Task: estimate the DFT (r2SCAN) result for Ge$_5$Si$_4$Sn (space group No. 82) (uniaxial [001] strain of -1%).
Answer: calculated energy band gap 0.67 eV

Q: What does DFT (PBE) give for Sc3GaO6 (space group R32) (R32 order with 38% unlike pairs)?
A: The calculated energy band gap is 4.11 eV.

When unstrained ZnO (zinc blende, F-43m) is measured, the band gap is 3.27 eV.
Q: What does r2SCANh give for ZnO (space group F-43m) (+1.8% shear strain between [001] and [110])?
A: The calculated energy band gap is 2.01 eV.

Experimentally, MgGeP2 (sphalerite, F-43m) has a band gap of 2.0 eV.
Q: What does HSE06@PBE give for MgGeP2 (space group I-42d)?
A: The calculated energy band gap is 2.15 eV.

Experimentally, SSeW (P3m1) has an optical gap of 1.89 eV (film, 1 layer, 4 K, reflectance contrast and photoluminescence).
Q: What does DFT-LDA give for SSeW (space group No. 187) (ordering with P$\bar{6}$m2 symmetry, 35% of pairs unlike)?
A: The calculated energy band gap is 0.25 eV.

In the lab, TiO2 (anatase, I41/amd) shows a band gap of 3.2 eV.
Q: What does hybrid DFT (HSE06) give for titanium dioxide (space group No. 227)?
A: The calculated energy band gap is 4.83 eV.

Q: What does DFT (PBEsol) give for GeHf$_2$O$_6$ (space group No. 21)?
A: The calculated energy band gap is 4.39 eV.

In experiments on unstrained LiO (P63/mmc), the optical gap is 3.0 eV (powder, 295 K, UV/Vis diffuse reflectance).
Q: What does GW (G0W0@PBE) give for hexagonal LiO (space group P63/mmc) (-0.75% biaxial strain in the (0001) plane)?
A: The calculated energy band gap is 5.30 eV.

Q: What does HSE06@PBE give for C$_6$Si$_5$Sn (space group No. 146) (-0.8% (0001) biaxial strain)?
A: The calculated energy band gap is 3.17 eV.

Task: estimate the DFT (r2SCAN) result for LaMg$_2$O$_2$P (space group No. 139).
Answer: calculated energy band gap 0.00 eV

Task: estimate the DFT (PBE) result for CMg$_6$NZn$_2$ (space group No. 123) (+1.6% (100) biaxial strain).
Answer: calculated energy band gap 0.00 eV

Q: What does hybrid DFT (HSE06) give for MoSi$_4$W (space group No. 3) (+3% equibiaxial strain in (001), other strain components zero)?
A: The calculated energy band gap is 0.41 eV.